Compound & Space group & System & Method & Remark & Result & observed \\
\hline
ordered GaSb₀.₇₅P₀.₂₅ & P-43m & +1% biaxial strain in the (001) plane & PBEsol & - & volume 26.4 Å³/atom & - \\
LaBiAl₂O₆ & P-3m1 & - & PET-OMAD-S (machine-learned potential) & doubtful: it relaxed to a cell whose proportions differ from the given one's by over 8% & volume 13.0 Å³/atom & - \\
YScB₄N₆ & Cm & - & PBEsol & - & electron effective mass 1.34 m_e & - \\
Hf₂Ta₃N₅ & R-3m & - & PBEsol & - & formation energy -1.43 eV/atom & - \\
TaSe₂ & - & two-dimensional (2D) nanosheet & r²SCAN & - & work function 5.55 eV & - \\
PdSe & P6₃/mmc & - & WC & - & density of states within about 0.2 eV of the Fermi level 0.467 states/eV per atom; mean Fermi velocity 4.892 10⁵ m/s & - \\
Zn₂HfSnO₆ & R3 & +1% uniaxial strain along [11-20], other dimensions held & SevenNet-l3i5+D3(BJ) (machine-learned potential) & - & energy relative to the unstrained cell 1.046 meV/atom; uniaxial stress, positive in tension 2.875 GPa & - \\
spherocobaltite (CoCO₃) & - & +3% uniaxial strain along [0001], other dimensions held & PBE & - & largest spin moment on one atom 2.503 μB; energy relative to the unstrained cell 3.656 meV/atom; uniaxial stress, positive in tension 4.015 GPa & - \\
wurtzite ZnTe & P6₃mc & - & PBE+D3(BJ) & - & lowest optical phonon at the zone centre (negative if imaginary) 39.87 cm⁻¹ & - \\
PbSi₅N₈ & I-4 & - & GFN1-xTB (tight binding) & - & volume 11.3 Å³/atom & - \\
CdSnP2 & R3m & +1.5% uniaxial strain along [0001] & PBEsol & - & volume 25.5 Å³/atom & - \\
Zr₂CuSe₄ & Fd-3m & +1% biaxial strain in the (110) plane & PET-OMAD-S (machine-learned potential) & - & energy relative to the unstrained cell 1.320 meV/atom; mean in-plane stress, positive in tension 1.021 GPa & - \\
Hf₂TaC₃ & P-3m1 & on the lattice of Hf2ZrC3 & PBEsol & - & density of states within about 0.2 eV of the Fermi level 0.240 states/eV per atom & - \\
wurtzite MgO & - & +0.8% uniaxial strain along [0001] & rigid-ion Morse (force field) & - & energy relative to the unstrained cell 0.092 meV/atom; uniaxial stress, positive in tension 0.325 GPa & - \\
TiFe₃O₆ & R3 & -1% biaxial strain in the (0001) plane & PBE & - & strain normal to the (0001) plane 0.960 % & - \\
ordered Ga₀.₇₅Al₀.₂₅P & Cm & -2% biaxial strain in the (010) plane & GFN1-xTB (tight binding) & - & energy relative to the unstrained cell 8.049 meV/atom; mean in-plane stress, positive in tension -2.969 GPa & - \\
MoTe2 & - & sheet & PBEsol & - & electron affinity 3.73 eV & - \\
LiNbO3-type InFeO₃ & - & - & LAK & not the ground state & magnetic moment 1.00 μB/atom & - \\
CdZnGeO₄ & Pmc2₁ & at 4 GPa & PBE & - & calculated smallest direct gap 0.942 eV & - \\
MnZn & Pm-3m & - & PET-OMat-S (machine-learned potential) & not the ground state & shear modulus (Hill average) 30.20 GPa; Young's modulus (Hill average) 81.08 GPa; elastic constant C11 86.96 GPa; elastic constant C12 85.11 GPa; elastic constant C44 96.24 GPa; Poisson's ratio (Hill average) 0.342 & - \\
BiSbTe3 & - & sheet, +3.2% biaxial strain in its plane & PBE+D3(BJ) & - & calculated smallest direct gap 0.995 eV & - \\
PtSeTe & P3m1 & - & PBE+D3(BJ) & - & lattice constant a 3.918 Å; lattice constant c 4.889 Å; density 10.26 g/cm³; mean distance to the nearest neighbour 2.609 Å; shortest distance from Se to its first shell of neighbours 2.588 Å; longest distance from Se to its first shell of neighbours 2.588 Å & - \\
TiNbN2 & I41/amd & - & PBE & - & density of states within about 0.2 eV of the Fermi level 0.470 states/eV per atom; energy relative to the P2/m structure 4.28 meV/atom & - \\
WP & P-6m2 & at 2.5 GPa & PBE & - & density of states within about 0.2 eV of the Fermi level 0.393 states/eV per atom; mean Fermi velocity 6.672 10⁵ m/s & - \\
In2GaAlSe6 & R3 & +1% uniaxial strain along [0001] & PBE & - & mean transverse strain -0.232 % & - \\
Sn₂BiTaO₆ & Fm-3m & - & LDA & doubtful: it includes the strain energy of another functional's geometry & formation energy -1.79 eV/atom & - \\
ordered SnPtS₃.₅Se₀.₅ & Cm & - & PBE & - & electron effective mass 0.46 m_e & - \\
CuAu-ordered In₀.₅Ga₀.₅P & - & -0.75% uniaxial strain along [110] & HSE06@PBE & - & calculated smallest direct gap 1.737 eV & unstrained In0.5Ga0.5P (alloy, F-43m): band gap = 1.9 eV (298 K, direct, random alloy (disordered Ga/In)) \\
Ga3In2Sb5 & R3m & - & PET-OMAD-S (machine-learned potential) & - & lowest optical phonon at the zone centre (negative if imaginary) 26.94 cm⁻¹ & - \\
CsInPb₂F₆ & R3 & - & PBE & - & density 5.708 g/cm³; mean distance to the nearest neighbour 2.491 Å; lattice constant a 6.967 Å; mean distance from the In site to its 6 nearest neighbours 2.854 Å & - \\
ordered TaSe₁.₅Te₀.₅ & P3m1 & - & PBE+D3(BJ) & - & calculated band gap 0.00 eV & - \\
simple cubic Sb & - & - & LDA & - & volume 28.3 Å³/atom & volume = 31.55 Å³/atom (diffraction) \\